Calculated properties

formula; space group; measured; functional; remark; calculated bandgap [eV]
MgInAsTe; Pmn21; -; r²SCANh; -; 1.6
Si5O4N4; Pmc21; -; DFT-r2SCAN; -; 5.5
P4O6S; P21/c; -; DFT-HSE06; -; 4.6
Ca6HfO8; Cmmm; -; DFT-HSE06; -; 5.1
Hg3As2Se6; I-43m; -; DFT-HSE06; -; 2.2
Cu15RhB16S32; P-4; -; DD-r²SCANH with spin-orbit coupling; -; 1.5
BaSrCaONF; Pnma; -; DFT-HSE06; -; 2.7
Be3Zn5As4I4; P1; -; r²SCAN+rVV10; -; 2.5
MoO3; Ama2; MoO3 (orthorhombic alpha-MoO3, Pnma): band gap = 3.2 eV; DFT-r2SCAN; -; 2.6
In2SbSe2; C2/m; -; DFT-HSE06; -; 1.1
LiGaSe2; Pna21; band gap = 3.65 eV (single crystal, 298 K); evGW0; -; 4.0
α-sodium thiophosphate; -; band gap = 4.05 eV (powder, UV-vis diffuse reflectance); DFT-HSE06; -; 3.4
Rb2MgZn2Si2H10; C2/m; -; DFT-HSE06; -; 2.8
Mg2HgS2Br2; C2/m; -; DFT-HSE06; -; 3.2
Ac4Be3O9; Amm2; -; HSEsol; -; 4.7
Ba5Ag6C32; P2/m; -; r²SCAN+rVV10; -; 0.0
Ca9Sb2(BO3)3As; P63/mmc; -; DFT-HSE06; -; 2.9
Nd2O2(CN2) (neodymium dioxymonocyanamide); P-3m1; -; DFT-HSE06; 4f levels left out; 5.0
Ba21OSe6S8F12; P-31m; -; DFT-HSE06; -; 3.1
NiCuC; P-3m1; -; DFT-r2SCAN; -; 0.0
KHTe2O6F2; P1; -; DFT-HSE06; -; 3.3
Ni2CuAl; Pmma; -; DFT-r2SCAN; -; 0.0
MgC2 (magnesium acetylide); P42/mnm; -; DFT-HSE06; -; 3.7
Pb2ZrO6; P21/c; -; DFT-r2SCAN; -; 0.7
Nb6AgTe; Cmcm; -; DFT-r2SCAN; -; 0.0
Zr5Ir3Au7; Cmcm; -; DFT-r2SCAN; -; 0.0
Li3GeS; R-3m; -; DFT-HSE06; -; 1.2
NaSiB3; R-3m; -; DFT-HSE06; -; 3.4
KGaGe; P4/nmm; -; r²SCAN+rVV10; -; 0.0
KGaSe2; C2/c; -; DFT-HSE06; -; 3.0
MgCuAl2GeAs3S2; C222; -; DFT-HSE06; -; 1.4
CuMg2ScTe4; I-4; -; DFT-HSE06; -; 2.6